Simulation summary

| Formula | Space group | Case | Method | Remark | Calculated electronic band gap [eV] | experiment |
|---|---|---|---|---|---|---|
| RhNi2Al3 | P-3m1, trigonal | - | DFT (LDA) | - | 0.00 | - |
| Hf2Zr2C3N | R3m, rhombohedral | - | DFT-PBEsol | - | 0.00 | - |
| TiSnTaTe6 | - | sheet | DFT-r2SCAN | - | 0.00 | - |
| AuCuSc2O4 | P-6m2 | at 9 GPa | DFT-HSE06 | - | 2.94 | - |
| CoNi3Si8 | C2/m, monoclinic | uniaxially strained by +1.5% along [010], zero transverse strain | DFT-PBEsol | - | 0.00 | - |
| beta-MoSi2 | P6222 | +2.4% uniaxial strain along [1-100], other dimensions held | TPSS | doubtful: so small a gap may close between the k-points | 0.06 | - |
| MnCoP | Pnma, orthorhombic | -0.75% biaxial strain parallel to (001) | DFT-PBE | - | 0.00 | - |
| ordered GaP0.25As0.75 | R3m, rhombohedral | - | optB88-vdW | - | 0.65 | GaP0.25As0.75 (alloy, F-43m): band gap = 1.72 eV (film, photoluminescence) |
| Sc2Ge2Te5 | P-3m1, trigonal | - | rVV10 | - | 0.66 | - |
| LiFe6Ge3Si | R3m | -1.2% uniaxial strain along [0001] | DFT-PBE | - | 0.00 | - |
| YPdSb | F-43m, cubic | with the lattice vectors of YNiSb | DFT-PBEsol | - | 0.29 | - |
| CdInAlO4 | R3m, rhombohedral | -0.8% biaxial strain parallel to (11-20) | revPBE+D3 | - | 1.16 | - |
| MgGeSi2O6 | R3, rhombohedral | - | B3LYP | - | 5.13 | - |
| zirconium(III) nitride | P63/mmc, hexagonal | uniaxially strained by -3% along [1-100], zero transverse strain | DFT-PBE | - | 0.00 | unstrained ZrN (Fm-3m): band gap = 0 eV (a metal, no gap) |
| NaNbO2 | P63/mmc | - | GW (G0W0@PBE) | - | 2.21 | - |
| Ba2PCl | R-3m, rhombohedral | - | HSE06@PBE | - | 1.70 | - |